Calculated properties

We ran SevenNet-l3i5 (machine-learned potential) on BiAlO2Te (space group I4mm) and found that its formation enthalpy is -1.33 eV/atom.
When In2PN (space group R3m, No. 160) is calculated with SevenNet-l3i5 (machine-learned potential), the cell volume per atom is 20.5 Å^3/atom.
We ran LDA on MoAl (space group P4/mmm, No. 123) and found that its near-Fermi-level density of states (DOS, window half-width ≈ 0.2 eV) is 0.671 states/eV per atom and its mean Fermi velocity ⟨vF⟩ is 6.807 10⁵ m/s.
When unstrained FePt (P4/mmm) is measured, the volume is 13.70 Å³/atom (diffraction). We ran PBEsol on L10 FePt (space group P4/mmm) (+1.5% biaxial strain in the (001) plane) and found that its cell volume per atom is 13.6 Å^3/atom.
As measured, unstrained ZnTe (zincblende, F-43m) has a static permittivity of 9.7 (300 K). We ran PBE on zinc telluride (ZnTe) (+1% biaxial strain in the (001) plane, other dimensions held) (remark: doubtful) and found that its static dielectric constant κ is 12.5.
We ran PBEsol on La8Se (space group P-62m) and found that its near-Fermi-level density of states (DOS, window half-width ≈ 0.2 eV) is 1.422 states/eV per atom.
We ran TPSS on WVO5 (space group Pmn2_1, No. 31) (at 6 GPa) and found that its net magnetic moment μ is 0.11 μB per atom.
We ran PBE+D3(BJ) on Hf3Se4Te2 (space group P-3m1, No. 164) and found that its formation enthalpy is -1.16 eV/atom.
We ran PBEsol on Y2SSe2 (space group P-6m2, No. 187) and found that its a-axis length is 4.325 Å, its lattice constant c is 8.937 Å, its ρ_calc is 4.219 g/cc, its avg. NN distance rNN is 2.738 Å, its distance from yttrium to the closest atom in its first coordination shell is 2.497 Å and its distance from yttrium to the furthest atom in its first coordination sphere is 2.968 Å.
When ordered TiCl1.5I1.5 (space group Amm2, No. 38) (-0.5% uniaxial strain along [100]) is calculated with optB88-vdW, the maximum site-projected spin moment is 0.000 μ_B.
When IrPt3Ni4Si8 (space group Pm) (+1.6% uniaxial strain along [100]) is calculated with PBEsol, the cell volume per atom is 13.4 Å^3/atom.
We ran PBE on Zn2ScAu (space group Fm-3m, No. 225) and found that its B0 is 100 GPa.
In experiments on unstrained SnO2 (rutile, P42/mnm), the highest zone-centre phonon is 776 cm⁻¹ (B2g Raman). We ran RPBE on rutile stannic oxide (space group P4_2/mnm, No. 136) (+3% biaxial strain in the (001) plane, other dimensions held) (remark: without LO-TO splitting) and found that its ω_max(Γ) is 635 cm-1.
We ran SevenNet-l3i5 (machine-learned potential) on ordered In0.5Sc0.5N (space group P4/mmm, No. 123) and found that its lowest zone-center optical phonon frequency (negative if imaginary) is 147.8 cm-1.
We ran PET-OMat-S (machine-learned potential) on a two-dimensional (2D) nanosheet of cadmium(II) bromide (CdBr2) (+0.75% biaxial strain in its plane) and found that its lowest zone-center optical phonon frequency (negative if imaginary) is 68.61 cm-1.
When Mg2GeTiO6 (space group P4/mmm) is calculated with PBEsol, the calculated direct gap Eg,dir is 2.424 eV.
We ran HSE06@PBE on B1 lithium hydride (+1.8% shear strain between [110] and [001]) and found that its calculated band-gap energy is 3.97 eV.
When Si6C5 (space group C2/m, No. 12) is calculated with PBEsol, the cell volume per atom is 9.4 Å^3/atom.
We ran rev-vdW-DF2 on TaPtSe4 (space group C2/c) and found that its calculated band-gap energy is 0.00 eV.
We ran r2SCAN on NbSiC2 (space group Pm, No. 6) (+1.2% biaxial strain in the (001) plane) and found that its near-Fermi-level density of states (DOS, window half-width ≈ 0.4 eV) is 0.303 states/eV per atom, its energy difference ΔE with respect to the unstrained lattice is 3.307 meV per atom and its mean in-plane stress σ∥ (positive = tensile) is 3.728 GPa.
We ran PET-MAD-S 1.6 (machine-learned potential) on FeB-type titanium monosilicide (space group Pnma, No. 62) and found that its cell volume per atom is 14.8 Å^3/atom.
When CdHgZnS3 (space group P3m1) (-1.2% biaxial strain in the (0001) plane) is calculated with Stillinger-Weber (force field), the energy difference ΔE with respect to the unstrained lattice is 2.966 meV per atom and the mean in-plane stress σ∥ (positive = tensile) is -1.729 GPa.
When ordered Hf0.5Ti0.5NbN2 (space group P2/m, No. 10) (+0.75% biaxial strain in the (001) plane) is calculated with r2SCAN, the distance from hafnium to the furthest atom in its first coordination sphere is 2.193 Å and the strain perpendicular to the (001) plane is -0.752 %.
We ran rVV10 on ordered TaMoSe0.5Te3.5 (space group Pm, No. 6) (+0.75% biaxial strain in the (001) plane) and found that its cell volume per atom is 26.7 Å^3/atom.
We ran PBEsol on RuCu2 (space group Fm-3m) (on the lattice of CoCu2) and found that its mean Fermi velocity ⟨vF⟩ is 2.560 10⁵ m/s and its maximum site-projected spin moment is 1.049 μ_B.
When a two-dimensional (2D) nanosheet of MoZrS4 is calculated with PBEsol, the WF is 6.16 eV.
We ran HSE06@PBE on ordered Al0.5Ga0.5P0.25Sb0.75 (space group Amm2, No. 38) (at 1.5 GPa) (remark: doubtful: the step to a band edge, which was taken from another method's bands, may not hold here) and found that its calculated band-gap energy is 0.86 eV.
Experiment gives unstrained HfSi (Pnma) a volume of 16.97 Å³/atom (diffraction). When FeB-type hafnium monosilicide (+2% uniaxial strain along [100]) is calculated with PBEsol, the cell volume per atom is 16.8 Å^3/atom.
We ran BLYP+U on HfCe2O6 (space group P-3m1, No. 164) and found that its cell volume per atom is 13.3 Å^3/atom.
When Mn2AuAl (space group Pmmm) (-1.5% biaxial strain in the (001) plane) is calculated with r2SCAN, the near-Fermi-level density of states (DOS, window half-width ≈ 0.2 eV) is 0.613 states/eV per atom, the mean Fermi velocity ⟨vF⟩ is 3.697 10⁵ m/s, the spin polarisation of the electronic states near the Fermi level is -44.88 % and the maximum site-projected spin moment is 3.512 μ_B.
In the lab, Ge (Fd-3m) shows a shear modulus of 53.82 GPa (298 K, quasi-isotropic), a Young's modulus of 131.6 GPa (isotropic aggregate from single-crystal data), a C11 of 128.5 GPa, a C12 of 48.3 GPa (single crystal, 298 K), a C44 of 67 GPa (cubic, single crystal, 298 K, adiabatic) and a Poisson's ratio of 0.273 (300 K). When diamond-cubic Ge (space group Fd-3m) is calculated with PBE, the G_VRH is 44.80 GPa, the E_VRH is 107.4 GPa, the elastic stiffness constant C11 is 104.2 GPa, the elastic stiffness constant C12 is 37.06 GPa, the elastic stiffness constant C44 is 54.35 GPa and the Voigt-Reuss-Hill Poisson ratio ν_VRH is 0.199.
As measured, unstrained Mn3Cd2O8 (C2/m) has a volume of 11.22 Å³/atom (diffraction). When Mn3Cd2O8 (space group C2/m, No. 12) (+1.5% biaxial strain in the (010) plane) is calculated with LDA, the cell volume per atom is 10.9 Å^3/atom.